Simulation summary

formula, space group, lab value, theory, ZPE-induced relative change in equilibrium volume [% of volume], average atomic volume at room temperature [Å³/atom], crystal density (300 K) [g cm⁻³], static bulk modulus [GPa], bulk modulus of elasticity at 0 K [GPa], bulk modulus of elasticity at room temperature [GPa]
Nb3AsTe3, P63/m, -, r²SCAN, 0.33, 24.65, 7.09, 69, 68, 66
L21-Ni2TiAl, -, density = 6.38 g/cm³ (DO3), r²SCAN, 0.51, 12.64, 6.31, 180, 177, 173
SrRuO3, Pnma, "volume = 12.08 Å³/atom (diffraction), density = 6.484 g/cm³ (orthorhombic), bulk modulus = 192 GPa (orthorhombic perovskite, powder, 300 K, high-pressure XRD equation of state)", r²SCAN, 0.75, 12.28, 6.40, 189, 184, 181
Mg2Rh, I4/mmm, -, r²SCAN, 0.63, 17.09, 4.91, 62, 60, 58
SrPdSn3, I4mm, volume = 25.77 Å³/atom (diffraction), r²SCAN, 0.36, 26.71, 6.84, 63, 62, 60
Fe2Al3Si, Fd-3m, -, r²SCAN, 0.73, 13.03, 4.69, 135, 130, 127
W2C, P-31m, W2C (β): density = 17.2 g/cm³, r²SCAN, 0.40, 12.56, 16.73, 353, 347, 342
Ta, Im-3m, "volume = 18.06 Å³/atom (diffraction), density = 16600 kg/m³ (at STP), bulk modulus = 200 GPa", r²SCAN, 0.17, 18.16, 16.55, 201, 200, 198
hcp Sc, -, "volume = 25.00 Å³/atom (diffraction), density = 3 g/cm³ (298 K), bulk modulus = 54.6 GPa (298 K)", r²SCAN, 0.39, 25.20, 2.96, 57, 56, 55
Sc5Sn3, P63/mcm, volume = 22.85 Å³/atom (diffraction), r²SCAN, 0.41, 23.67, 5.09, 76, 75, 73
Cr5B3, I4/mcm, volume = 9.91 Å³/atom (diffraction), r²SCAN, 0.65, 9.10, 6.67, 309, 302, 299
VGe2, P6222, -, r²SCAN, 0.55, 14.63, 7.42, 141, 138, 133
Nb2AlC MAX phase, P63/mmc, "density = 6.44 g/cm³ (ceramic), bulk modulus = 165 GPa (sound velocities)", r²SCAN, 0.50, 14.67, 6.36, 184, 180, 178
stannite Cu2ZnGeSe4, -, "volume = 21.73 Å³/atom (diffraction), density = 5.5 g/cm³ (tetragonal stannite, observed)", r²SCAN, 0.47, 22.00, 5.48, 68, 67, 65
LaIrIn5, P4/mmm, -, r²SCAN, 0.31, 24.52, 8.76, 77, 76, 73
HfTi7N8, Fm-3m, -, r²SCAN, 0.73, 9.89, 6.57, 289, 282, 278